Crystal	Symmetry	observed	Method	Bulk modulus [GPa]
Ca₃La₃Cd₂	R3̄m, rhombohedral	-	PBEsol	30
SiCO₄	C222₁, orthorhombic	-	MACE-MPA-0 (machine-learned potential)	54
Li₃PSeS₃	Cm, monoclinic	-	LDA	37
Ba₂TiSnO₆	Fm3̄m, cubic	-	rigid-ion Morse (force field)	159
TiZrSn2S8	C2/m	-	PET-OMat-S (machine-learned potential)	38
SnSi₅GeC₅	Pm, monoclinic	-	PBEsol	161
HfGeSi₂N₄O₂	P1, triclinic	-	MACE-MPA-0 (machine-learned potential)	86
Nb₂WCN₂	Amm2, orthorhombic	-	PET-OMat-S (machine-learned potential)	332
Sn3Si5Ge4	P31m	-	PET-OMat-S (machine-learned potential)	58
Sn₂GeSi₅	Pm, monoclinic	-	PBE	67
Mn2CoIrSi2	Pmc21	-	PET-OMat-S (machine-learned potential)	154
Li₄AlGa₃O₈	P1, triclinic	-	SevenNet-l3i5 (machine-learned potential)	85
Al₈P₄Sb₃As	R3m, rhombohedral	-	PET-MAD-S 1.6 (machine-learned potential)	64
TiNbO4	P-421m	-	MACE-MPA-0 (machine-learned potential)	195
ScInAlGaO₆	Cm, monoclinic	-	SevenNet-l3i5 (machine-learned potential)	139
Ti₃NbC₂	Imm2, orthorhombic	-	PET-MAD-S 1.6 (machine-learned potential)	155
Cu2InAlO4	P-3m1	-	MACE-MPA-0 (machine-learned potential)	130
PaPt₃	P6₃/mmc, hexagonal	-	PBEsol	231
B4N2PAs	P3m1	-	PBE	196
FeCoPtPdNi8	Pm	-	EAM (force field)	179
Li₃Cd₃Ag₆Sn₄	Cm, monoclinic	-	PET-MAD-S 1.6 (machine-learned potential)	56
Ca2Mg4AsBi3	P3m1	-	PET-OMat-S (machine-learned potential)	39
AgAlTe2	I-42d	-	PBEsol	50
zinc selenide	P4/nmm, tetragonal	ZnSe (F-43m): bulk modulus = 62.4 GPa	PBE+D3(BJ)	29